Calculated properties

* K2AuAgO4 (#6), Cu replacing Ag, 1/4 substitution: HSE06 hybrid DFT theoretical maximum gap around the Fermi energy 2.371 eV, theoretical E_gap (HOMO-LUMO) 2.371 eV
* Cd2Hg3S3Se2 (#44), neutral Li interstitial, cell size N_atoms = 30: HSE06 hybrid DFT theoretical maximum gap around the Fermi energy 0.634 eV, theoretical E_gap (HOMO-LUMO) 0.000 eV
* 15R-SiC (R3m), Li substituting for Si (site 3 of 5), 1 in 35: MS1 theoretical maximum gap around the Fermi energy 1.281 eV, theoretical E_gap (HOMO-LUMO) 0.688 eV; vs measured: undoped SiC (15R, R3m): band gap = 3.02 eV (0 K)
* TaCl3Br (Immm), Se substituting for Br, 1 in 8: HSE06+D3(BJ) theoretical maximum gap around the Fermi energy 1.559 eV, theoretical E_gap (HOMO-LUMO) 1.559 eV, total magnetic moment per cell 1 μB, largest atomic spin magnetic moment 0.367 μB
* thortveitite-type In2Si2O7, Zr replacing In, 1/8 substitution: HSE06 hybrid DFT theoretical maximum gap around the Fermi energy 4.564 eV, theoretical E_gap (HOMO-LUMO) 0.000 eV
* ThNF (#166), Ce replacing Th, 1/8 substitution: DFT (PBEsol) theoretical maximum gap around the Fermi energy 1.081 eV, theoretical E_gap (HOMO-LUMO) 1.081 eV; vs measured: undoped ThNF (R-3m): band gap = 3.0 eV (approximate experimental value)
* NaAlSe2 (#12), neutral Na-on-Al antisite, cell size N_atoms = 48: HSE06 hybrid DFT theoretical maximum gap around the Fermi energy 2.755 eV, theoretical E_gap (HOMO-LUMO) 2.755 eV
* BaSr11Ti2O16 (#47): SOGGA theoretical maximum gap around the Fermi energy 2.878 eV, theoretical E_gap (HOMO-LUMO) 2.878 eV
* AgAlO2 (Pna21), Nb substituting for Ag, 1 in 8: HSE06 hybrid DFT (remark: doubtful: the moment doesn't fit the electron count, so bands are partly filled on this k-mesh) theoretical maximum gap around the Fermi energy 1.719 eV, theoretical E_gap (HOMO-LUMO) 0.000 eV, total magnetic moment per cell 2.5 μB, largest atomic spin magnetic moment 1.494 μB; vs measured: undoped AgAlO2 (orthorhombic β, Pna21): band gap = 2.95 eV
* Ga7Te10 (#155): r2SCAN0 theoretical maximum gap around the Fermi energy 2.461 eV, theoretical E_gap (HOMO-LUMO) 2.461 eV
* GaAl5N6 (#38): r2SCAN+D3(BJ) theoretical maximum gap around the Fermi energy 3.424 eV, theoretical E_gap (HOMO-LUMO) 3.424 eV
* fergusonite LaNbO4 (C2/c), Ir substituting for Nb, 1 in 4: HSE06 hybrid DFT theoretical maximum gap around the Fermi energy 1.539 eV, theoretical E_gap (HOMO-LUMO) 1.539 eV, total magnetic moment per cell 2 μB; vs measured: LaNbO4 (C2/c): optical gap = 4.35 eV (from a fit that allows for excitons, at an unstated temperature, by diffuse reflectance, on a powder)
* RbSbS2 (#2): DFT (PBEsol) theoretical maximum gap around the Fermi energy 1.527 eV, theoretical E_gap (HOMO-LUMO) 1.527 eV
* wurtzite-derived MgGeN2, Ag replacing Mg, 1/8 substitution: HSE06 hybrid DFT theoretical maximum gap around the Fermi energy 2.179 eV, theoretical E_gap (HOMO-LUMO) 0.922 eV, total magnetic moment per cell 1 μB, largest atomic spin magnetic moment 0.300 μB; vs measured: MgGeN2 (Pna21): band gap = 4.28 eV (film, optical transmittance)
* MgCd2S3 (#71), P replacing S (site 2 of 2), 1/15 substitution: HSE06 hybrid DFT theoretical maximum gap around the Fermi energy 0.950 eV, theoretical E_gap (HOMO-LUMO) 0.000 eV
* Ga2Al2P3As (Pm): r2SCAN0 theoretical maximum gap around the Fermi energy 3.029 eV, theoretical E_gap (HOMO-LUMO) 3.029 eV
* Cd5HgS3Se3 (#8): DFT-LDA theoretical maximum gap around the Fermi energy 0.270 eV, theoretical E_gap (HOMO-LUMO) 0.270 eV
* YScN2 (Pmm2), neutral Sc-on-Y antisite (site 3 of 4), 32-atom cell: mBEEF theoretical maximum gap around the Fermi energy 0.633 eV, theoretical E_gap (HOMO-LUMO) 0.633 eV
* Pb4AsI5 (P-1): DD-RSH-CAM theoretical maximum gap around the Fermi energy 1.426 eV, theoretical E_gap (HOMO-LUMO) 1.426 eV
* MgMoN2 (#194), As replacing Mg, 1/8 substitution: DFT (PBEsol) theoretical maximum gap around the Fermi energy 0.804 eV, theoretical E_gap (HOMO-LUMO) 0.000 eV
* ScVO4 (Cmcm), Ti substituting for V, 1 in 6: DSH theoretical maximum gap around the Fermi energy 3.697 eV, theoretical E_gap (HOMO-LUMO) 1.256 eV, total magnetic moment per cell 1 μB, largest atomic spin magnetic moment 0.463 μB; vs measured: undoped ScVO4 (I41/amd): optical gap = 3.49 eV (77 K, lowest band of the luminescence excitation spectrum)
* In6P5As (Pm), Se substituting for As, 1 in 4: DFT-LDA theoretical maximum gap around the Fermi energy 0.283 eV, theoretical E_gap (HOMO-LUMO) 0.000 eV
* Zn2CrAl3O8 (R-3m): LC-ωPBE theoretical maximum gap around the Fermi energy 10.92 eV, theoretical E_gap (HOMO-LUMO) 10.92 eV, largest atomic spin magnetic moment 2.590 μB
* Sc3GaO6 (R-3), Ge substituting for Ga (site 1 of 2), 1 in 4: HSE06 hybrid DFT theoretical maximum gap around the Fermi energy 6.031 eV, theoretical E_gap (HOMO-LUMO) 0.000 eV